Computed values

| Crystal | Space group | System | Theory | Computed bandgap energy [eV] | measured |
|---|---|---|---|---|---|
| Ga5P2Sb3 | Imm2 | (010) surface, 10.3 Å film | r2SCAN+D3(BJ)-ATM | 0.6 | GaP0.40Sb0.60 (alloy, zinc blende, F-43m): band gap = 1.04 eV (film, 300 K, spectroscopic ellipsometry) |